OsFe3B4 (space group Pm) (+2% biaxial strain in the (001) plane) was studied in DFT (PBE), where its volume equals 8.7 Å3/atom. Within vdW-DF-C09, ZrAl (space group P4/mmm) ([001] axis strained uniaxially by +1.6%) is found to have a volume of 19.1 Å3/atom. 19H-SiC (space group P3m1) (+1.5% biaxial strain in the (0001) plane) was studied in non-SCC DFTB (tight binding), where its volume equals 10.8 Å3/atom. In experiments on unstrained SiC (P3m1), the volume is 10.34 Å³/atom (diffraction). Within DFT (PBE), HgBiO2 (space group P4mm) (8 GPa) is found to have a volume of 16.2 Å3/atom. Within PW91, V2W2CN3 (space group Pmm2) (ε_biax = +2% in the (001) plane) is found to have a volume of 10.0 Å3/atom. Within PET-MAD-S 1.6 (machine-learned potential), NaAgO (space group F-43m) (-1% biaxial strain in the (001) plane) is found to have a volume of 14.4 Å3/atom. As measured, unstrained NaAgO (I-4m2) has a volume of 17.37 Å³/atom (diffraction). Within MACE-MPA-0 (machine-learned potential), ScLuAl2O6 (space group I-42m) is found to have a volume of 9.7 Å3/atom. ordered Cd0.5Zn0.5Te (space group P3m1) was studied in DFT (r2SCAN), where its volume equals 31.9 Å3/atom. ordered Pt2Ge1.5Si1.5 (space group P-6m2) was studied in DFT (PBE), where its volume equals 17.3 Å3/atom. Within MACE-MPA-0 (machine-learned potential), Ta6MnCoC8 (space group C2/m) is found to have a volume of 10.3 Å3/atom. Within DFT (r2SCAN), Mo2CrN3 (space group P-6m2) is found to have a volume of 9.5 Å3/atom. PbSiGe2 (space group P3m1) was studied in SevenNet-l3i5 (machine-learned potential), where its volume equals 27.9 Å3/atom. Within DFT (PBEsol), In2GaSb3 (space group Imm2) is found to have a volume of 32.3 Å3/atom. Within DFT (PBE), Li2Sr2Mg2O5 (space group P-3m1) is found to have a volume of 12.1 Å3/atom. Within MACE-MPA-0 (machine-learned potential), HfTi2NbN4 (space group Pmm2) (4.5 GPa) is found to have a volume of 10.3 Å3/atom. beta-Ga2O3 (space group C2/m) ([010] axis strained uniaxially by +2%) was studied in DFT (PBE), where its volume equals 11.1 Å3/atom. Measurements on unstrained Ga2O3 (C2/m) find a volume of 10.44 Å³/atom (273 K, diffraction). SbF3 (space group Pm-3m) was studied in DFT (r2SCAN), where its volume equals 21.0 Å3/atom. Measurements on SbF3 (Ama2) find a volume of 16.76 Å³/atom (diffraction). B20 CoSi was studied in DFT (PBEsol), where its volume equals 10.6 Å3/atom. TiNbVN3 (space group P3m1) (ε_biax = +1.6% in the (11-20) plane) was studied in CHGNet 0.3.0 (machine-learned potential), where its volume equals 10.1 Å3/atom. TaWCo6 (space group P-6m2) (ε_biax = -1.2% in the (11-20) plane) was studied in MACE-MPA-0 (machine-learned potential), where its volume equals 11.8 Å3/atom. Within PET-OMat-S (machine-learned potential), Zr2WHfSi4 (space group Pm) is found to have a volume of 16.6 Å3/atom. La4Y2O9 (space group C2/m) (ε_biax = -2.25% in the (100) plane) was studied in MACE-MPA-0+D3(BJ) (machine-learned potential), where its volume equals 15.0 Å3/atom. Within DFT (r2SCAN), Re3Ir (space group I4/mmm) (ε_biax = +1% in the (001) plane) is found to have a volume of 14.7 Å3/atom. Within DFT (PBEsol), ordered InGa0.5Al0.5S3 (space group P-6m2) (1 GPa) is found to have a volume of 20.5 Å3/atom.